DFT results

Calculations on the (010) surface of MgPb2SSe2 [Imm2] (8.8 Å film) with rSCAN yield an ionisation energy of 4.5 eV. Calculations on the point defect P_Se (site 1 of 2) in trigonal Nb₂MoSe₂Te₄ [No. 156] (1 in 8) with rev-vdW-DF2 (remark: doubtful: the cells may differ in a second way, such as a distortion that only some of them made, so their differences needn't come from the stated change) yield an average DOS within approximately ±0.4 eV of the Fermi level of 0.646 states/eV per atom. With HSE06, we obtain for the (112̄0) surface of trigonal GaBN₂ [No. 156] (7.2 Å film) a surface energy per unit area of 0.6 J m⁻². Calculations on the (1 0 0) surface of tetragonal Pu₂Ni₂Sn [No. 127] (7.0 Å film) with HSE06 (remark: not the ground state) yield an E_vac − E_F of 3.0 eV. With PBEsol, we obtain for the (110) surface of ZnGa4Al5 [P2/m] (6.1 Å film) a surface energy per unit area of 0.8 J m⁻². With PBEsol, we obtain for the (11-20) surface of Hf4C2SbAs [P-6m2] (6.7 Å film) an E_vac − E_F of 3.9 eV. With r2SCAN, we obtain for VNiGa2 [P4/mmm] a volume per atom of 13 A^3/atom. Calculations on orthorhombic DyPtGa [No. 62] with r2SCAN+SOC yield a calculated bandgap of 0.0 eV. Calculations on a neutral Ge vacancy (4-fold site) in Ge2SiC [R3m] (28-atom cell) with LDA (remark: doubtful: the average over energy may be far from the value at the Fermi level itself, and can even change the other way) yield an average DOS within approximately ±0.4 eV of the Fermi level of 0.134 states/eV per atom. Calculations on HfTi2Al2 [P4/mbm] with r2SCAN yield an a of 7.407 Å, a unit cell dimension c of 3.203 Å, a calculated density of 6.202 g cm⁻³, an average nearest-neighbor distance of 2.677 Å and a min. internuclear distance of 2.567 Å. Calculations on hexagonal BaRh₂In [No. 194] with HSE06 yield an average DOS within approximately ±0.2 eV of the Fermi level of 0.619 states/eV per atom. With PBEsol, we obtain for the (1 1 0) surface of cubic manganese aluminum (MnAl) [No. 221] (14.4 Å film) an average DOS within approximately ±0.2 eV of the Fermi level of 0.920 states/eV per atom, a spin polarization near E_F of -62.23 % and a max. atomic spin moment m_s of 2.623 μB. Calculations on orthorhombic Ba₄Mg₃ZnGe₄ [No. 44] with PBEsol yield a heat of formation of -0.5 eV/atom. Calculations on a (100) film of CrRh₈ (about 8 Å thick ({110} on the underlying cubic axes)) with PBEsol+DMFT yield a largest paramagnetic-state d-shell local moment at long times of 0.631 μB, a maximum short-time (τ = 0) d-shell moment of 2.257 μB and a quasi-particle mass in units of the bare band mass of 1.318. With LDA, we obtain for cubic Ta₃V₅Mo₄Os₄ [No. 215] an average DOS within approximately ±0.4 eV of the Fermi level of 0.553 states/eV per atom. With HSE06, we obtain for the point defect Cd_In (6-fold site) in orthorhombic indium monoselenide (InSe) [No. 59] (1 in 12) an average DOS within approximately ±0.4 eV of the Fermi level of 0.104 states/eV per atom. With HSE06, we obtain for Ga2AsSb [Pmn21] a volume per atom of 26 A^3/atom. Calculations on a neutral Hg-on-Cd antisite (site 2 of 5) in MgCd5HgTe7 [P1] (28-atom cell) with HISS yield a calculated width of the largest electronic gap close to E_F of 1.645 eV and a calculated gap between the highest occupied and lowest unoccupied levels of 1.645 eV. With r2SCAN+SOC, we obtain for the point defect V_Al⁰ (site 1 of 4) in orthorhombic NbMoAg₂Al₄ [No. 25] (32-atom cell, from the pure elements) (remark: doubtful: it includes the strain energy of another functional's geometry) a formation enthalpy of 2.8 eV. Calculations on the (001) surface of gamma-LiFeO2 [I41/amd] (4.1 Å film) with MACE-MPA-0 (machine-learned potential) yield a surface energy per unit area of 0.8 J m⁻². Calculations on CdZn2STeSe [Cm] with mTASK yield an electron band mass of 0.18 mₑ. Calculations on the point defect Cd_Nb in anti-NiAs-type niobium nitride (1 in 18) with r2SCAN+SOC (remark: doubtful: it includes the strain energy of another functional's geometry) yield a substitution energy E_sub of 4.7 eV. Calculations on the (0 1 0) surface of orthorhombic Ga₂Al₃P₄As [No. 44] (3.9 Å film) with HSE06 yield a calculated bandgap of 2.8 eV. Calculations on gadolinium aluminate perovskite with LC-ωPBE yield a calculated width of the largest electronic gap close to E_F of 12.27 eV, a calculated gap between the highest occupied and lowest unoccupied levels of 12.27 eV and a max. atomic spin moment m_s of 6.916 μB. As measured, it has an optical gap of 7.08 eV (host exciton energy) and an ordered moment of 6.1 μB (for Gd, below 0.83 of the Néel temperature, neutron diffraction). With HSE06, we obtain for the (101̄0) surface of rhombohedral MgHf₂Pt₄Zn [No. 166] (3.9 Å film) an E_vac − E_F of 4.0 eV. Calculations on orthorhombic URuSi [No. 62] with N12 (remark: doubtful: the cells may be in different spin or electronic states, so their differences needn't come from the stated change) yield an average DOS within approximately ±0.4 eV of the Fermi level of 1.611 states/eV per atom. With PBEsol, we obtain for the point defect Ni_Ir in monoclinic Ba₂Ir₂BSn₂ [No. 12] (1 in 8) a substitution energy E_sub of 0.7 eV. Calculations on tetragonal ScPt₂Ag [No. 139] with r2SCAN+SOC yield an average DOS within approximately ±0.4 eV of the Fermi level of 0.330 states/eV per atom. With HSE06+D3(BJ), we obtain for a sheet of AgP2VS6 [P2/c] (1 layer) (remark: not the ground state) an ionisation energy of 6.7 eV. With r2SCAN-L, we obtain for hexagonal Hf₆FeIn₂ [No. 189] an average DOS within approximately ±0.4 eV of the Fermi level of 1.023 states/eV per atom. With rMS-RPBEl, we obtain for the (0 1 0) surface of orthorhombic NbCoB₂ [No. 62] (7.9 Å film) an average DOS within approximately ±0.2 eV of the Fermi level of 0.537 states/eV per atom. Calculations on the (1 1 0) surface of B2 VRu (16.8 Å film) with r2SCAN yield a surface energy per unit area of 2.4 J m⁻².